- Ba$_{2}$SbTaO$_{6}$ (space group R$\bar{3}$), at 6 GPa: HSE06@PBE calculated band gap 2.61 eV
- Fe$_{3}$Co$_{3}$Pt$_{2}$ (space group P4mm): DFT (PBEsol) magnetic moment 1.74 μB per atom
- Hf$_{3}$CN$_{2}$ (space group C2/m): DFT (PBEsol) density of states within about 0.4 eV of the Fermi level 0.258 states/eV per atom, energy relative to the C2/m order with 50% unlike pairs 9.500 meV/atom
- HfTi$_{2}$Cr$_{2}$N$_{5}$ (space group R$\bar{3}$m): r2SCAN meta-GGA (remark: not the ground state) density of states within about 0.4 eV of the Fermi level 0.299 states/eV per atom, spin polarisation near the Fermi level -12.28 %, largest spin moment on one atom 2.392 μB
- Sr$_{2}$Ta$_{2}$O$_{7}$ (space group C2/m): r2SCAN meta-GGA volume 17.9 Å³ per atom; vs experimental value: Sr2Ta2O7 (Cmc21): volume = 13.84 Å³/atom (diffraction)
- Ru$_{9}$Rh (space group P$\bar{6}$m2): SevenNet-0 (machine-learned potential) formation energy 0.02 eV per atom
- Sb$_{2}$AsBi (space group I$\bar{4}$2d): DFT (PBEsol) (remark: doubtful) density of states within about 0.2 eV of the Fermi level 0.582 states/eV per atom
- La$_{3}$Pd$_{2}$O$_{7}$ (space group I4/mmm): HSE06 hybrid DFT calculated band gap 0.00 eV
- TiNbRh$_{6}$Pb$_{4}$ (space group Cmmm): PET-MAD-S 1.6 (machine-learned potential) (remark: doubtful: it relaxed to a cell whose proportions differ from the given one's by over 8%) shear modulus (Hill average) 14.97 GPa, Young's modulus (Hill average) 43.19 GPa, Poisson's ratio (Hill average) 0.443, longitudinal speed of sound in a polycrystal 3.445 km/s, transverse speed of sound in a polycrystal 1.105 km/s, elastic Debye temperature 143.1 K
- SrAuAs (space group P$\bar{6}$m2), -1.2% biaxial strain in the (0001) plane: HSE03+SOC calculated band gap 0.00 eV
- Ti$_{2}$Al$_{2}$WRu$_{3}$ (space group P4mm): HSE06 hybrid DFT lowest optical phonon at the zone centre (negative if imaginary) 87.09 cm⁻¹
- tetragonal SiS$_{2}$: HSE06 hybrid DFT calculated smallest direct gap 4.413 eV, hole mass (harmonic mean over directions) 1.144 m_e